Simulation summary

Stillinger-Weber (force field) run on Hg8S7Se [P3m1] finished: polycrystalline shear modulus in the Voigt-Reuss-Hill approximation = 23.43 GPa, Hill-averaged Young's modulus = 62.87 GPa, c11 = 99.29 GPa, c12 = 52.14 GPa, c13 = 47.15 GPa, c33 = 103.8 GPa
GGA-PBEsol run on wurtzite ZnO finished: a-axis lattice constant = 3.230 Å, c-axis length = 5.214 Å, mass per unit volume = 5.737 g/cm3, average distance from each atom to its closest neighbor = 1.969 Å, shortest center-to-vertex distance in the O coordination polyhedron = 1.969 Å, longest O–X distance (X = first-shell neighbor) = 1.976 Å [lab value: a = 3.25, c = 5.213 Å (wurtzite, 298 K), density = 5.66 g/cm³ (zincite, 293 K)]
GGA-PBE run on AuBiSe₂ [#156], at 2 GPa finished: volume = 29.3 Å³ per atom
DFT-LDA run on NaCuCl₂ [#123] finished: calculated Eg^dir = 1.995 eV
PBEsol+D3 run on Li₂GeO₃ [#36], -2.4% biaxial strain in the (001) plane, other dimensions held finished: calculated Eg^dir = 3.860 eV [lab value: unstrained Li2GeO3 (Cmc21): optical gap = 6.0 eV]
SevenNet-l3i5 (machine-learned potential) run on B2 VRu, +1% biaxial strain in the (001) plane finished: minimum optical phonon frequency ω_min at the Γ point (imaginary modes negative) = 23.14 1/cm
GW (G₀W₀@PBE) run on HfSnSe₄ [#164] finished: calculated Eg^dir = 1.508 eV
GGA-PBEsol run on Fe₃Co₂Ni₇ [#25], +1.2% biaxial strain in the (001) plane finished: total magnetic moment per atom = 1.32 μB per atom
RPBE run on rock-salt YSb [#225] finished: volume = 30.6 Å³ per atom [lab value: volume = 29.28 Å³/atom (diffraction)]
GGA-PBE run on RbLaZr₂S₆ [#123] finished: formation enthalpy = -1.64 eV/atom
MS2 run on TiV₂ [#227], -0.75% uniaxial strain along [111] finished: N(E) within ~0.2 eV of EF = 2.700 states/eV per atom
GGA-PBE run on Ga5InN6 [P3m1], -1% biaxial strain in the (0001) plane finished: calculated bandgap = 0.69 eV
r2SCAN meta-GGA run on ZrNbPt2 [Amm2] finished: formation enthalpy = -0.84 eV/atom
GGA-PBEsol run on LaBi₂FeO₆ [#146] (remark: doubtful) finished: electron effective mass = 3.65 m0
CHGNet 0.3.0 (machine-learned potential) run on MgCdSSe [#25], +1% uniaxial strain along [010] finished: volume = 26.7 Å³ per atom
GGA-PBEsol run on Sr₂RuSnO₆ [#225] finished: volume = 12.7 Å³ per atom
HSEsol run on Ba₄Zr₂SnPbO₁₂ [#139] finished: calculated bandgap = 2.65 eV
GGA-PBE run on WS2, sheet, +3% biaxial strain in its plane finished: average distance from each atom to its closest neighbor = 2.442 Å, thickness t measured between outermost atomic centres = 3.081 Å, shortest center-to-vertex distance in the S coordination polyhedron = 2.442 Å, longest S–X distance (X = first-shell neighbor) = 2.442 Å
GGA-PBEsol run on SnP [#187] finished: formation enthalpy = 0.08 eV/atom
GGA-PBE run on ScGaSb2 [P3m1] finished: electron effective mass = 0.61 m0
GGA-PBEsol run on InBP2 [P-4m2] finished: N(E) within ~0.2 eV of EF = 0.083 states/eV per atom, polycrystalline shear modulus in the Voigt-Reuss-Hill approximation = 47.26 GPa, Hill-averaged Young's modulus = 122.5 GPa, c11 = 159.4 GPa, c12 = 61.92 GPa, c13 = 68.65 GPa
r2SCAN+D3(BJ) run on Mo₄S₇Se [#8], +0.8% biaxial strain in the (100) plane finished: total energy per atom referenced to zero strain = 1.840 meV atom⁻¹, direction-averaged in-plane stress σip (positive for tension) = 2.192 GPa
GGA-PBE run on TlInAsCl [#69] finished: volume = 29.8 Å³ per atom
HSE06@PBE run on Sb2SeTe2, sheet, +0.5% biaxial strain in its plane (remark: doubtful) finished: E_vac − E_CBM = 4.11 eV
GGA-PBE run on WIrAl₃ [#107] finished: mass per unit volume = 10.32 g/cm3, average distance from each atom to its closest neighbor = 2.639 Å, a-axis lattice constant = 3.154 Å, c-axis length = 14.78 Å, mean bond length between the Ir site and its 14 nearest neighbours = 2.844 Å
CHGNet 0.3.0 (machine-learned potential) run on Hg4S2TeSe [P-4m2], +2.4% biaxial strain in the (110) plane finished: volume = 30.2 Å³ per atom
HSE06@PBE run on MgCd3Te4 [Cm], +1.2% biaxial strain in the (010) plane finished: calculated bandgap = 1.77 eV
PBE+U run on ScSb₂CoO₆ [#15] finished: formation enthalpy = -2.09 eV/atom
optB86b-vdW run on PbCaTi₂O₆ [#160] (remark: doubtful) finished: directional harmonic mean hole mass ⟨1/mh*⟩⁻¹ = 1.103 m0
GGA-PBE run on FePt₃B₂ [#42] finished: mass per unit volume = 15.51 g/cm3, average distance from each atom to its closest neighbor = 2.321 Å, a-axis lattice constant = 4.887 Å, unit-cell parameter b = 7.779 Å, c-axis length = 7.467 Å, mean bond length between the Pt site and its 15 nearest neighbours = 2.734 Å
GGA-PBE run on Ti3Nb2N5 [R-3m], at 3 GPa finished: calculated bandgap = 0.00 eV
PBE+D3(BJ) run on alpha-TiNBr, +0.75% biaxial strain in the (001) plane (remark: without LO-TO splitting) finished: maximum zone-center phonon frequency (no LO-TO splitting) = 625 1/cm